First-principles data

Compound; Space group; Case; experiment; Method; Remark; Result
LaPdCu2; R3m, #160; -; -; HSE06; -; formation energy per atom -0.4 eV/atom
MnRh2Ga; Fm-3m, #225; -; -; optB86b-vdW; doubtful: it includes the strain energy of another functional's geometry; formation energy per atom -0.5 eV/atom
antiperovskite Er3InC; -; -; -; HISS; not the ground state; "electronic density of states near the Fermi level (within about 0.2 eV) 0.072 states/eV per atom; DOS spin polarization near EF 17.85 %; largest local spin magnetic moment μ_spin 2.994 μB"
Cs2MgH4; I4/mmm, #139; -; Cs2MgH4 (Pnma): volume 23.59 Å³/atom (diffraction); SCAN0; -; mean atomic volume 19 Å3/atom
LiTiRhSn; F-43m, #216; -; -; DSH; -; calculated minimum direct band gap 1.947 eV
Na4GaI5; C2/m; -; -; r2SCAN+rVV10; -; formation energy per atom -1.4 eV/atom
LiMgSb; P6_3mc, #186; -; -; PBEsol; without LO-TO splitting; highest optical phonon frequency at Γ 273 cm⁻¹
MgCd2ZnTe4; Amm2, #38; -; -; r2SCAN+D4; doubtful: it includes the strain energy of another functional's geometry; formation energy per atom -0.7 eV/atom
MoCo2B2; I4/mmm; on the lattice of NbCo2B2; -; r2SCAN; -; ρ0 × λ (∥ c) 5.410 10⁻¹⁶ Ω m²
VS; P-6m2, #187; -; -; PET-OMAD-S (machine-learned potential); -; "elastic modulus C44 140.1 GPa; highest zone-center phonon frequency of the computed cell 408.9 cm⁻¹; ν_VRH 0.219; polycrystalline longitudinal sound velocity 7.839 km/s; polycrystalline transverse sound velocity 4.701 km/s; θD from the mean sound velocity 663.7 K"
MgW4AlC2; P-6m2, #187; -; -; LDA; -; electronic density of states near the Fermi level (within about 0.2 eV) 0.540 states/eV per atom
FeB; Cmcm, #63; +1.2% biaxial strain parallel to (001); -; MACE-MPA-0 (machine-learned potential); without LO-TO splitting; highest optical phonon frequency at Γ 725 cm⁻¹
In2B2P3As; P-4m2; -; -; PET-OMAD-S (machine-learned potential); without LO-TO splitting; highest optical phonon frequency at Γ 661 cm⁻¹
SnS2; R-3m, #166; +4.5% strain along [1-100], no Poisson relaxation; -; optB88-vdW; -; "strain-induced change in total energy 15.81 meV atom⁻¹; σ (uniaxial, tension positive) 4.540 GPa"
NaLi2Se2S7; Imm2, #44; -; -; MS1; -; electronic density of states near the Fermi level (within about 0.4 eV) 0.184 states/eV per atom
AuZn2AlTe4; I-42m, #121; -; -; rev-vdW-DF2; doubtful: the pseudopotential, basis or grid may have caused an error; lowest ω_opt(Γ) (< 0 if imaginary) -83.12 cm⁻¹